Simulation summary

- Tl₂ClBr (space group R-3m, No. 166): DFT-PBE (remark: doubtful: it includes the strain energy of another functional's geometry) formation energy per atom -0.97 eV atom⁻¹
- (010)-oriented BiSbO₄ surface (space group Cmmm, No. 65), 7.4 Å film: DFT-PBE electron affinity 4.52 eV
- ScInN2 (space group R-3m), Ti substituting for In, under +1.6% of biaxial strain in the (0001) plane ({111} on the underlying cubic axes), 14.3% Ti: DFT-r2SCAN (remark: doubtful) total spin magnetic moment of the cell 1 μB, largest atomic spin magnetic moment 0.534 μB
- InYSiGeO₇ (space group P1, No. 1): DFT-PBE effective mass of electrons 0.40 m_0
- InAl2GaO6 (space group R3): DFT-PBE (remark: doubtful: it includes the strain energy of another functional's geometry) formation energy per atom -2.26 eV atom⁻¹
- BiSbSTe2 (space group R3m), sheet, 1 layer: DFT (LDA) (remark: doubtful) electron affinity 4.02 eV
- Co₃Ti₃Ge₂Si (space group P3, No. 143), point defect As_Ge (next to 3 Co and 6 Ti), 1 in 6: DFT-PBEsol DOS near E_F (about ±0.4 eV) 0.767 states/eV per atom
- InAsS₄ (space group P2/m, No. 10), ultrathin sheet, 1 layer: PBE+D3(BJ) cleavage energy E_cl 0.38 J m⁻²
- (100)-oriented V₃Hf surface (space group Cmmm, No. 65), 9.2 Å film: PET-OMAD-S (machine-learned potential) surface energy σ 2.11 J m⁻²
- Co₂CuS₄ (space group Fd-3m, No. 227): DFT (LDA) DOS near E_F (about ±0.4 eV) 0.467 states/eV per atom
- 2H-SnS₂, ultrathin sheet, 3 layers: r2SCAN+D3(BJ) electron affinity 5.19 eV; vs measured: SnS2 (P-3m1): electron affinity = 4.16 eV (single crystal, 300 K, slight surface contamination, possible band bending, XPS and IPES)
- SnGeSi4O12 (space group C2): DFT-PBEsol effective mass of electrons 0.74 m_0
- KCaCO3F (space group P-6m2): DFT-HSE06 calculated band gap 6.07 eV
- (101)-oriented Zr₂Si surface (space group I4/mcm, No. 140), 4.1 Å film: RPBE work function φ 3.30 eV
- WSeS (space group P-6m2, No. 187), point defect Bi_S (site 2 of 2), 1 in 12: DFT (LDA) (remark: doubtful) total spin magnetic moment of the cell 0.001 μB, largest atomic spin magnetic moment 0.000 μB
- Zn₂Cd₃S₅ (space group Cm, No. 8): r2SCAN+D3(BJ) calculated smallest direct gap 1.762 eV
- (11-20)-oriented BiNbLi₂O₆ surface (space group R-3, No. 148), 5.3 Å film: DFT-PBEsol calculated band gap 1.00 eV
- HfLi₃Na₅O₆ (space group R3, No. 146): SevenNet-0 (machine-learned potential) (remark: doubtful: the cell and its end members may not have kept one structure) mixing energy relative to Li₈HfO₆ and Na₈HfO₆ in the R-3 structure -4.639 meV per atom
- PbZnS2 (space group R3m), (11-20) surface, 7.8 Å film: WC ionization potential 5.16 eV
- Al₂PAs (space group R3m, No. 160): DFT-PBE calculated maximum bandgap in the neighbourhood of the Fermi energy 1.382 eV, calculated HOMO-LUMO gap 1.382 eV
- Ga₂InSb₃ (space group I-4m2, No. 119): PET-MAD-S 1.6 (machine-learned potential) minimum optical phonon frequency ω_min at the Γ point (imaginary modes negative) 48.39 cm^-1
- TiSi₂O₆ (space group C2, No. 5), point defect Nb_Ti, 1 in 4: r2SCAN+rVV10 total spin magnetic moment of the cell 1 μB, largest atomic spin magnetic moment 0.774 μB
- zinc-blende GaAs (space group F-43m), (110) surface, 4.1 Å film: optB88-vdW (remark: doubtful: it includes the strain energy of another functional's geometry) surface energy σ 0.58 J m⁻²; vs measured: surface energy = 0.86 J/m² (zinc-blende, (110) face)
- GeSb₂Se₄ (space group R3m, No. 160): DFT (LDA) (remark: doubtful) calculated smallest direct gap 0.440 eV
- (100)-oriented Pd₂LaGe₂ surface (space group I4/mmm, No. 139), 8.7 Å film: DFT-r2SCAN average distance from each atom to its closest neighbor 2.616 Å, extent of the slab's atomic coordinates along the surface normal 6.908 Å, shortest nearest-neighbor distance 2.479 Å
- RhAsI (space group P3m1, No. 156), point defect Ge_As, 1 in 9: PBE+D3(BJ) energy of substitution 0.24 eV
- InGaAlP3 (space group Imm2), (010) surface, 4.0 Å film: DFT-PBEsol surface energy σ 0.69 J m⁻²
- (10-10)-oriented WZ InP surface, 10.7 Å film: DFT-r2SCAN surface energy σ 0.63 J m⁻²; vs measured: InP (F-43m): surface energy = 0.86 J/m² ((110) face, fracture surface energy)
- Li, (11-20)-oriented film, about 8 Å thick, with Y for the outermost Li: DFT (LDA) calculated band gap 0.00 eV
- Cr₂CdS₄ thiospinel: DFT-PBE volume per atom 19.6 Å³ per atom; vs measured: volume = 19.05 Å³/atom (diffraction)
- Ge3C (space group R3m), (11-20) surface, 3.7 Å film: DFT-PBEsol (remark: doubtful: it includes the strain energy of another functional's geometry) surface energy σ 0.55 J m⁻²
- (001)-oriented AgP₂ surface (space group P2₁/c, No. 14), 14.5 Å film: PBE+D3 (remark: doubtful: it includes the strain energy of another functional's geometry) surface energy σ 1.21 J m⁻²